Computed values

PBE predicts that trigonal NbSiC2 (P3m1, #156) (+2.4% (11-20) biaxial strain) has a lattice constant a of 3.266 Å, a lattice constant c of 11.28 Å, a density of 4.710 g/cm³, a mean distance to the nearest neighbour of 1.992 Å, a shortest distance from Nb to its first shell of neighbours of 2.047 Å and a longest distance from Nb to its first shell of neighbours of 2.236 Å.
PBE predicts that orthorhombic Tm2CrPtGe2 (Pmmn, #59) has a lattice constant a of 4.283 Å, a lattice constant b of 13.97 Å and a lattice constant c of 7.705 Å.
PBE predicts that AlB2N3 (Cm) has a lattice constant a of 13.60 Å, a lattice constant b of 2.640 Å, a lattice constant c of 7.519 Å, a density of 2.623 g/cm³, a mean distance to the nearest neighbour of 1.513 Å and a β of the conventional cell of 121.8 °.
PBEsol gives orthorhombic NbWMo (Fmm2, #42) (+2.4% (001) biaxial strain) a lattice constant a of 3.251 Å, a lattice constant b of 4.621 Å, a lattice constant c of 13.19 Å, a density of 12.50 g/cm³, a mean distance to the nearest neighbour of 2.702 Å and a shortest distance from Nb to its first shell of neighbours of 2.757 Å.
PBEsol predicts that monoclinic TaNb3P4 (C2, #5) (+2% [100] uniaxial strain) has a lattice constant a of 4.786 Å, a lattice constant b of 11.17 Å, a lattice constant c of 4.693 Å, a density of 7.724 g/cm³, a mean distance to the nearest neighbour of 2.517 Å and a shortest distance from P to its first shell of neighbours of 2.515 Å.
r²SCAN gives hexagonal Hf3Zr5N8 (P-6m2, #187) a lattice constant a of 3.167 Å, a lattice constant c of 21.85 Å, a density of 9.660 g/cm³, a mean distance to the nearest neighbour of 2.274 Å, a shortest distance from Hf to its first shell of neighbours of 2.262 Å and a longest distance from Hf to its first shell of neighbours of 2.265 Å.
PBEsol gives hexagonal MgCo6Ge6 (P6/mmm, #191) (+3% (0001) biaxial strain) a lattice constant a of 5.143 Å, a lattice constant c of 7.533 Å, a density of 7.831 g/cm³, a mean distance to the nearest neighbour of 2.416 Å, a shortest distance from Ge to its first shell of neighbours of 2.397 Å and a longest distance from Ge to its first shell of neighbours of 2.655 Å. Measurements on unstrained MgCo6Ge6 (P6/mmm) find a = 5.071, c = 7.745 Å (diffraction).
PBE predicts that rhombohedral V2CoNiSi8 (R3m, #160) (-1% (0001) biaxial strain) has a lattice constant a of 3.614 Å, a lattice constant c of 44.22 Å, a density of 4.425 g/cm³, a mean distance to the nearest neighbour of 2.349 Å, a shortest distance from V to its first shell of neighbours of 2.489 Å and a longest distance from V to its first shell of neighbours of 2.705 Å.
PBEsol gives CuGaCl4 (Cmmm) (at 4 GPa) a lattice constant a of 7.740 Å, a lattice constant b of 8.279 Å, a lattice constant c of 3.509 Å, a density of 4.063 g/cm³, a mean distance to the nearest neighbour of 2.345 Å and a shortest distance from Cu to its first shell of neighbours of 2.351 Å.
PBEsol gives tetragonal Ba2SnTiO6 (P4/mmm, #123) (-3% (110) biaxial strain) a lattice constant a of 5.711 Å, a lattice constant c of 3.951 Å, a density of 6.932 g/cm³, a mean distance to the nearest neighbour of 2.127 Å, a shortest distance from Sn to its first shell of neighbours of 1.975 Å and a longest distance from Sn to its first shell of neighbours of 2.125 Å.
PBE gives tetragonal CdPbS2 (P4/mmm, #123) (external pressure of 4 GPa) a lattice constant a of 4.004 Å, a lattice constant c of 5.649 Å, a density of 7.036 g/cm³ and a mean distance to the nearest neighbour of 2.824 Å.
r²SCAN predicts that ellisite (Tl3AsS3) has a lattice constant a of 9.706 Å, a lattice constant c of 7.113 Å, a density of 6.733 g/cm³ and a mean distance to the nearest neighbour of 2.596 Å. As measured, it has a = 9.571, c = 6.989 Å (ellisite, hexagonal axes, X-ray diffraction) and a density of 7.18 g/cm³ (ellisite, calculated from X-ray cell).
PBE gives Cu2AlGaO4 (P-3m1) (-3% biaxial strain in the (0001) plane) a lattice constant a of 2.860 Å, a lattice constant c of 11.62 Å, a density of 5.807 g/cm³, a mean distance to the nearest neighbour of 1.895 Å, a shortest distance from Al to its first shell of neighbours of 1.918 Å and a longest distance from Al to its first shell of neighbours of 1.918 Å.
PBE gives monoclinic Ta2VMn (P2/m, #10) (+1% (001) biaxial strain) a lattice constant a of 2.859 Å, a lattice constant b of 4.246 Å, a lattice constant c of 5.168 Å, a density of 12.59 g/cm³, a mean distance to the nearest neighbour of 2.640 Å and a shortest distance from Mn to its first shell of neighbours of 2.630 Å.
PBEsol predicts that trigonal Pb2Hg2S3Se (P3m1, #156) has a lattice constant a of 4.267 Å, a lattice constant c of 15.47 Å, a density of 6.744 g/cm³, a mean distance to the nearest neighbour of 2.663 Å, a shortest distance from Se to its first shell of neighbours of 2.632 Å and a longest distance from Se to its first shell of neighbours of 2.632 Å.
PBE predicts that orthorhombic Al3InP4 (Amm2, #38) (+1.5% [100] uniaxial strain) has a lattice constant a of 4.029 Å, a lattice constant b of 7.940 Å, a lattice constant c of 11.14 Å, a density of 2.978 g/cm³, a mean distance to the nearest neighbour of 2.404 Å and a shortest distance from P to its first shell of neighbours of 2.363 Å.
PBE predicts that trigonal HfMo5CN5 (P3m1, #156) (-1.5% (0001) biaxial strain) has a lattice constant a of 2.860 Å, a lattice constant c of 17.31 Å, a density of 10.03 g/cm³, a mean distance to the nearest neighbour of 2.177 Å, a shortest distance from Mo to its first shell of neighbours of 2.163 Å and a longest distance from Mo to its first shell of neighbours of 2.208 Å.
PBE+U gives low-temperature 4H-SrMnO3 a lattice constant a of 5.531 Å, a lattice constant b of 9.556 Å and a lattice constant c of 9.232 Å. Experimentally, it has a = 5.444, b = 9.421, c = 9.063 Å (4-layer polytype, powder, 100 K, combined neutron and synchrotron X-ray Rietveld refinement, on the paper's own axes).
PBE predicts that orthorhombic IrCo5 (Amm2, #38) (external pressure of 3 GPa) has a lattice constant a of 4.076 Å, a lattice constant b of 2.567 Å, a lattice constant c of 13.10 Å, a density of 11.80 g/cm³, a mean distance to the nearest neighbour of 2.477 Å and a shortest distance from Ir to its first shell of neighbours of 2.524 Å.
PBE gives rhombohedral SrYCo14Ni3 (R3m, #160) a lattice constant a of 8.392 Å and a lattice constant c of 12.04 Å.
PBEsol gives orthorhombic Ga3AlN4 (Amm2, #38) (-1% [010] uniaxial strain) a lattice constant a of 3.157 Å, a lattice constant b of 6.256 Å, a lattice constant c of 8.980 Å, a density of 5.472 g/cm³, a mean distance to the nearest neighbour of 1.914 Å and a shortest distance from Al to its first shell of neighbours of 1.893 Å.
r²SCAN gives NbMoN2 (P-3m1) (-1% biaxial strain in the (0001) plane) a lattice constant a of 2.859 Å, a lattice constant c of 5.786 Å, a density of 8.791 g/cm³, a mean distance to the nearest neighbour of 2.186 Å, a shortest distance from N to its first shell of neighbours of 2.177 Å and a longest distance from N to its first shell of neighbours of 2.213 Å.
PBEsol gives rhombohedral In3GaO6 (R3, #146) (-2.4% (0001) biaxial strain) a lattice constant a of 5.251 Å, a lattice constant c of 14.54 Å, a density of 7.319 g/cm³, a mean distance to the nearest neighbour of 2.026 Å, a shortest distance from O to its first shell of neighbours of 1.951 Å and a longest distance from O to its first shell of neighbours of 2.250 Å.
PBEsol gives orthorhombic PtNiGe2 (Pmn21, #31) (-1% [010] uniaxial strain) a lattice constant a of 3.631 Å, a lattice constant b of 5.440 Å, a lattice constant c of 5.950 Å, a density of 11.28 g/cm³, a mean distance to the nearest neighbour of 2.416 Å and a shortest distance from Pt to its first shell of neighbours of 2.403 Å.